Simulation summary

crystal  symmetry  method  result  measured
potassium gold thallium arsenide KAu3Tl2As2  R-3m, #166  r²SCAN+rVV10  mass density 9.61 g/cm^3; cohesive energy 3.11 eV atom⁻¹  -
FeHO2  Pm, #6  r²SCAN+U  V/N 12 A^3/atom  FeHO2 (Cmc21): volume 9.31 Å³/atom (diffraction)
spinel Cl4Li2Mn  -  hybrid DFT (HSE06)  HSE06 band gap reduction on ferromagnetic spin alignment 0.18 eV; HSE06 band gap in the ferromagnetic state 5.70 eV  -
tin oxide SnO2  P-31m, #162  r²SCANh  computed smallest direct gap 2.51 eV; mass density 7.11 g/cm^3  SnO2 (cassiterite, P42/mnm): density 6.9 g/cm³ (average for mineral); SnO2 (rutile, P42/mnm): band gap 3.7 eV
MnGa2I8  C2/m  r²SCAN+U+rVV10  net magnetization 0.0 μB per atom  -
barium zinc nitride Ba2ZnN2  I4/mmm, #139  DFT (r2SCAN)  r2SCAN electronic dielectric constant 6.36  -
B2 CoGa  Pm-3m  DFT (r2SCAN)  shear modulus 93 GPa; E 238 GPa  -
LiCuHgBr4  I-4  hybrid DFT (HSE06)  computed bandgap energy 2.2 eV  -
silver iron selenide AgFe3Se5  Cm, #8  DFT (r2SCAN)  enthalpy of formation -0.3 eV atom⁻¹  -
V2FeBe3  P63/mmc  DFT (r2SCAN)  V/N 10 A^3/atom  -
intermetallic Ta2MoRh  Fm-3m, #225  DFT (r2SCAN)  mass density 14.37 g/cm^3; cohesive energy 7.08 eV atom⁻¹; density of states at the Fermi energy 0.81 per eV per atom  -
potassium iron chloride KFeCl3  Pnma, #62  DFT-PBE  computed bandgap energy 0.4 eV  -